First-principles data

| Compound | Symmetry | System | Functional | Remark | Atomic volume [Å^3/atom] | measured |
|---|---|---|---|---|---|---|
| 1T-SnSe2 | - | +4.5% uniaxial strain parallel to [11-20] | LDA | - | 25 | unstrained SnSe2 (P-3m1): volume 25.64 Å³/atom (diffraction) |
| rhombohedral NaBrCl2 | R-3m, No. 166 | - | r2SCAN | doubtful: it relaxed to a cell whose proportions differ from the given one's by over 8% | 26 | - |
| In7N2P4As | R3m | -0.75% uniaxial strain along [11-20] | PET-MAD-S 1.6 (machine-learned potential) | - | 23 | - |
| TiNb2RuN2 | Imm2 | - | r²SCAN+SOC | - | 12 | - |
| SrCu2Te2 | I4/mmm | - | HSE06 | - | 25 | - |
| orthorhombic AuPd2Zr | Fmmm, No. 69 | - | GAM | - | 18 | - |
| rhombohedral Al2Ga2InSb5 | R3m, No. 160 | - | PET-OMat-S (machine-learned potential) | - | 31 | - |
| InGa2AlSb2As2 | Cm | - | PBE0+SOC | - | 27 | - |